Computed values

La8Co2Rh3 (C2/m, monoclinic) | r2SCAN meta-GGA | cell volume per atom 29.2 Å³ per atom
CoIn2Se4 (I-42m, tetragonal) | r2SCAN+rVV10 | cell volume per atom 26.7 Å³ per atom
KZnPuTe3 (Cmcm, orthorhombic) | r2SCAN+rVV10 | cell volume per atom 33.4 Å³ per atom
Ca3Ag2Zn (P4/mmm) | r2SCAN meta-GGA | cell volume per atom 24.8 Å³ per atom
PbCoRuO6 (P312, trigonal) | r2SCAN+U | cell volume per atom 11.2 Å³ per atom
Sr6Zn2Al (Immm, orthorhombic) | r2SCAN meta-GGA | cell volume per atom 38.2 Å³ per atom
Pd6In2B (Fm-3m) | r2SCAN meta-GGA | cell volume per atom 15.1 Å³ per atom
Cu2NiSe3 (Cc) | r2SCAN meta-GGA | cell volume per atom 19.8 Å³ per atom
Li2RaP2 (I4/mmm, tetragonal) | r2SCAN meta-GGA | cell volume per atom 20.9 Å³ per atom
Zr6Rh5Pt (Immm, orthorhombic) | r2SCAN meta-GGA | cell volume per atom 17.9 Å³ per atom
ordered Fe3Sn0.5Si0.5 (P4/mmm, tetragonal) | r2SCAN meta-GGA | cell volume per atom 12.6 Å³ per atom
1T-PdS2 (P-3m1) | r2SCAN+rVV10 | cell volume per atom 17.6 Å³ per atom; vs measured: PdS2 (Pbca): volume 18.99 Å³/atom (diffraction)
Y6NiAl2 (P-62m, hexagonal) | r2SCAN meta-GGA | cell volume per atom 26.6 Å³ per atom
Ca3Ni8Sn (R3m) | r2SCAN meta-GGA | cell volume per atom 14.6 Å³ per atom
YIr2Al9 (I41/amd, tetragonal) | r2SCAN meta-GGA | cell volume per atom 16.3 Å³ per atom
tristrontium phosphate (Cmce, orthorhombic) | r2SCAN meta-GGA | cell volume per atom 14.9 Å³ per atom; vs measured: Sr3(PO4)2 (R-3m): volume 12.76 Å³/atom (diffraction)
Mn3ICl7 (Cm, monoclinic) | r2SCAN+U+rVV10 | cell volume per atom 24.9 Å³ per atom
Fe7Ga12 (P-1) | r2SCAN meta-GGA | cell volume per atom 14.0 Å³ per atom
LaAu2Bi (P63/mmc, hexagonal) | r2SCAN+rVV10 | cell volume per atom 24.9 Å³ per atom
HoFeSi (P4/nmm, tetragonal) | r2SCAN meta-GGA | cell volume per atom 18.0 Å³ per atom
C7H7Br (P21) | r2SCAN+rVV10 | cell volume per atom 10.4 Å³ per atom; vs measured: volume 11.23 Å³/atom (150 K, diffraction)
K2GeBr4 (Fdd2, orthorhombic) | r2SCAN+rVV10 | cell volume per atom 33.6 Å³ per atom
Hf4Rh12P (Im-3m) | r2SCAN meta-GGA | cell volume per atom 15.1 Å³ per atom
BaRhCu2 (R-3m, rhombohedral) | r2SCAN meta-GGA | cell volume per atom 21.6 Å³ per atom
La2Ru2Zn15 (R-3m) | r2SCAN meta-GGA | cell volume per atom 16.1 Å³ per atom
Ti2FeCoPt2Al2 (P-4m2, tetragonal) | r2SCAN meta-GGA | cell volume per atom 13.9 Å³ per atom
Zr2Ni2Si (C2/c, monoclinic) | r2SCAN meta-GGA | cell volume per atom 15.4 Å³ per atom
Mg6Rh2Cu (P42/mnm, tetragonal) | r2SCAN meta-GGA | cell volume per atom 16.8 Å³ per atom
BaLaAgCl6 (P-31c, trigonal) | r2SCAN+rVV10 | cell volume per atom 31.8 Å³ per atom
KLiSbCl6 (P-31c, trigonal) | r2SCAN+rVV10 | cell volume per atom 27.8 Å³ per atom
Ti2Si3 (Fmmm, orthorhombic) | r2SCAN meta-GGA | cell volume per atom 14.6 Å³ per atom
Na2NpMoO6 (P21/c, monoclinic) | r2SCAN meta-GGA | cell volume per atom 12.7 Å³ per atom